{"compound": "Cu2.25Ag0.75PSe4", "space_group": "Pmn21", "system": "random solid solution", "method": "r²SCAN", "cell volume per atom [Å3/atom]": 21.4}
{"compound": "kusachiite (copper bismuthate)", "method": "r²SCAN", "cell volume per atom [Å3/atom]": 15.1, "experimental value": "volume 15.04 Å³/atom (diffraction)"}
{"compound": "CeSrI4", "space_group": "C2/c", "method": "r²SCAN", "cell volume per atom [Å3/atom]": 40.1, "experimental value": "volume 38.24 Å³/atom (diffraction)"}
{"compound": "Sc7Si2Te2", "space_group": "Imm2", "method": "r²SCAN", "cell volume per atom [Å3/atom]": 22.2}
{"compound": "HgTlICl2", "space_group": "P21/m", "method": "r²SCAN+rVV10", "cell volume per atom [Å3/atom]": 30.6}
{"compound": "Y0.25Ca0.75TiO3", "space_group": "Pnma", "system": "random alloy", "method": "r²SCAN+U", "cell volume per atom [Å3/atom]": 11.3}
{"compound": "ScxTi1−xTe (x = 0.5)", "space_group": "P63/mmc", "system": "random solid solution", "method": "r²SCAN+rVV10", "cell volume per atom [Å3/atom]": 24.2}
{"compound": "In1.5Rh0.5O3", "space_group": "R-3c", "system": "random alloy", "method": "r²SCAN", "cell volume per atom [Å3/atom]": 12.2}
{"compound": "Al1−xPtx (x = 0.508)", "space_group": "Fm-3m", "system": "random solid solution", "method": "r²SCAN", "cell volume per atom [Å3/atom]": 15.0}
{"compound": "As2S0.75Se2.25", "space_group": "P21/c", "system": "random solid solution", "method": "r²SCAN+rVV10", "cell volume per atom [Å3/atom]": 25.6}
{"compound": "Bi2Yb", "space_group": "Cmcm", "method": "r²SCAN+rVV10", "cell volume per atom [Å3/atom]": 29.2}
{"compound": "In2Cu2SiS6", "space_group": "Cc", "method": "r²SCAN", "cell volume per atom [Å3/atom]": 20.8}
{"compound": "BaMoxW1−xO4 (x = 0.25)", "space_group": "I41/a", "system": "random solid solution", "method": "r²SCAN", "cell volume per atom [Å3/atom]": 16.8}
{"compound": "Cu2ZnSn0.625Ge0.375S4", "space_group": "I-4", "system": "random solid solution", "method": "r²SCAN", "cell volume per atom [Å3/atom]": 19.3}
{"compound": "Si(S1−xSex)2 (x = 0.25)", "space_group": "Ibam", "system": "random solid solution", "method": "r²SCAN+rVV10", "cell volume per atom [Å3/atom]": 25.4}
{"compound": "CrNbTe4", "space_group": "P2/m", "method": "r²SCAN+rVV10", "cell volume per atom [Å3/atom]": 27.5}
{"compound": "BaxSr1−xMoO4 (x = 0.75)", "space_group": "I41/a", "system": "random solid solution", "method": "r²SCAN", "cell volume per atom [Å3/atom]": 16.2}
{"compound": "Ta0.75Mo0.25", "space_group": "Im-3m", "system": "random alloy", "method": "r²SCAN", "cell volume per atom [Å3/atom]": 17.4}
{"compound": "HgxZn1−xTe (x = 0.743)", "space_group": "F-43m", "system": "random solid solution", "method": "r²SCAN+rVV10", "cell volume per atom [Å3/atom]": 32.9}
{"compound": "SrVxGe1−xO3 (x = 0.75)", "space_group": "Pm-3m", "system": "random solid solution", "method": "r²SCAN+U", "cell volume per atom [Å3/atom]": 11.4}
{"compound": "Cu2Gd", "space_group": "Imma", "method": "r²SCAN", "cell volume per atom [Å3/atom]": 17.9}
{"compound": "VxLu1−xB2 (x = 0.75)", "space_group": "P6/mmm", "system": "random solid solution", "method": "r²SCAN", "cell volume per atom [Å3/atom]": 8.5}
{"compound": "1T-palladium ditelluride", "method": "r²SCAN+rVV10", "cell volume per atom [Å3/atom]": 24.5, "experimental value": "volume 23.90 Å³/atom (113 K, diffraction)"}
{"compound": "Mn2TiV3(PO4)6", "space_group": "R3", "method": "r²SCAN", "cell volume per atom [Å3/atom]": 12.2}
{"compound": "GaSe0.104S0.896", "space_group": "P63/mmc", "system": "random alloy", "method": "r²SCAN+rVV10", "cell volume per atom [Å3/atom]": 21.9}
{"compound": "tungsten(IV) oxide", "space_group": "P42/mnm", "method": "r²SCAN+U", "cell volume per atom [Å3/atom]": 11.7, "experimental value": "WO2 (P21/c): volume 11.09 Å³/atom (diffraction)"}
{"compound": "Zr3.75Sc1.25Si3", "space_group": "P63/mcm", "system": "random solid solution", "method": "r²SCAN", "cell volume per atom [Å3/atom]": 19.3}
{"compound": "BaSn0.2Zr0.8(PO4)2", "space_group": "C2/m", "system": "random solid solution", "method": "r²SCAN", "cell volume per atom [Å3/atom]": 14.9}
{"compound": "Sr2Mg0.25Ca0.75WO6", "space_group": "I4/m", "system": "random solid solution", "method": "r²SCAN", "remark": "The cell didn't keep the structure that is given, since the atoms of one kind of site moved 0.35 Å together, so its values are those of a distorted form", "cell volume per atom [Å3/atom]": 13.5}
{"compound": "LaxY1−xVO4 (x = 0.125)", "space_group": "I41/amd", "system": "random solid solution", "method": "r²SCAN", "cell volume per atom [Å3/atom]": 13.5}
{"compound": "MgxAg1−xTe (x = 0.875)", "space_group": "P63mc", "system": "random solid solution", "method": "r²SCAN+rVV10", "cell volume per atom [Å3/atom]": 33.1}
{"compound": "ZnxNi1−xO (x = 0.938)", "space_group": "P63mc", "system": "random solid solution", "method": "r²SCAN", "cell volume per atom [Å3/atom]": 11.8}